DFT results

When rhombohedral NaTaS₃ in R3c is calculated with DFT (r2SCAN), the static permittivity is 36.9. When rhombohedral Sn₃PtS₇Se in R3m (+0.5% uniaxial strain along [0001]) is calculated with DFT (PBEsol) (remark: doubtful), the static permittivity is 13.7. When trigonal ScAl₃O₆ in P3̄m1 (-1% biaxial strain in the (0001) plane) is calculated with DFT (PBEsol), the static permittivity is 14.3. When 2H-aluminum nitride (+2.4% biaxial strain in the (0001) plane) is calculated with PBE+D4, the static permittivity is 9.0. As measured, unstrained AlN (P63mc) has a static permittivity of 8.7 (at 10 GHz). When AgCl in Pm-3m is calculated with DFT (PBEsol), the static permittivity is 26.6. In experiments on AgCl (Fm-3m), the static permittivity is 12.3 (at 2 MHz). We ran DFT (PBEsol) on Sr2HfSnO6 in C2/m (at 12 GPa) and found that its static permittivity is 17.7. We ran DFT (PBEsol) on orthorhombic zirconium titanate in Pnc2 and found that its static permittivity is 40.7. In the lab, ZrTiO4 (phase not stated) shows a static permittivity of 39.9 (ceramic, furnace-cooled (low) form). When tetragonal BaPbTi₂O₆ in I4mm (+2% biaxial strain in the (110) plane) is calculated with DFT (PBE), the static permittivity is 47.0. We ran DFT (PBEsol) on trigonal GaAl₅P₃As₃ in P3m1 and found that its static permittivity is 11.5. We ran DFT (PBE) on cubic SrF2 in Fm-3m and found that its static permittivity is 7.6. As measured, it has a static permittivity of 6.5 (fluorite, 298 K). We ran DFT (PBE) on trigonal MgZnO₂ in P3m1 (+1.6% uniaxial strain along [0001], other dimensions held) and found that its static permittivity is 8.1. We ran DFT (PBEsol) on ferroelectric cesium dihydrogen phosphate (-2.4% biaxial strain in the (001) plane) and found that its static permittivity is 7.6. Measurements on unstrained CsH2PO4 (P21/m) find a static permittivity of 6.15 (285 K, at 9.5 GHz). When tetragonal Sn₂GeSiO₈ in I4̄ is calculated with DFT (PBEsol), the static permittivity is 18.8. When trigonal CdZnSe₂ in P3m1 is calculated with DFT (PBEsol) (remark: doubtful), the static permittivity is 11.1. When trigonal AlBN₂ in P3m1 (+2.4% uniaxial strain along [0001], other dimensions held) is calculated with DFT (PBEsol), the static permittivity is 10.5. We ran DFT (r2SCAN) on rhombohedral Li₂TaNbO₆ in R3 (at 8 GPa) and found that its static permittivity is 33.3. We ran DFT (LDA) on tetragonal scandium tantalate in I4̄m2 and found that its static permittivity is 26.2. When antifluorite rubidium sulfide in Fm3̄m (at 1.5 GPa) is calculated with DFT (PBE), the static permittivity is 5.9. When trigonal Mg₂SSe in P3m1 is calculated with DFT (PBE), the static permittivity is 7.1. We ran DFT (PBEsol) on cubic Ga₃AlN₄ in P4̄3m (+0.5% uniaxial strain along [111]) and found that its static permittivity is 9.9. When ScAl3N4 in Pm-3m (at 12 GPa) is calculated with DFT (PBE), the static permittivity is 29.8. In experiments on Sc0.25Al0.75N (alloy, wurtzite, P63mc), the static permittivity is 22 (film, along c, 300 K, capacitance-voltage). We ran PBE+D3(BJ) on tetragonal bismuth oxybromide in P4/nmm and found that its static permittivity is 40.0. When α-sodium cobalt oxide (at 10 GPa) is calculated with DFT (PBE) (remark: doubtful), the static permittivity is 10.1. We ran PBE+D3(BJ) on 2H-tungsten diselenide and found that its static permittivity is 13.3. In the lab, it shows a static permittivity of 9 (along c). When LaScInN3 in Imm2 (on the lattice of YScInN3) is calculated with DFT (PBEsol) (remark: doubtful), the static permittivity is 89.1. We ran DFT (r2SCAN) on monoclinic PbSi₇C₈ in Pm and found that its static permittivity is 11.1. We ran DFT (PBEsol) on monoclinic Mg₂Cd₂CaZnSe₆ in Cm and found that its static permittivity is 8.9. We ran DFT (PBEsol) on orthorhombic zirconium germanate in Cmmm (at 4.5 GPa) and found that its static permittivity is 23.0. We ran PBE+D3(BJ) on trigonal Be₃CS in P3m1 (-3.6% biaxial strain in the (0001) plane) and found that its static permittivity is 16.1. We ran DFT (PBEsol) on wurtzite gallium nitride in P6₃mc and found that its static permittivity is 10.4. In experiments on it, the static permittivity is 9.9 (2H). We ran DFT (PBEsol) on cubic cesium sodium lanthanum chloride in Fm3̄m (on the lattice of Cs2NaInCl6) and found that its static permittivity is 9.9. When trigonal Al₂PAs in P3m1 (+2% uniaxial strain along [0001]) is calculated with DFT (LDA), the static permittivity is 11.1.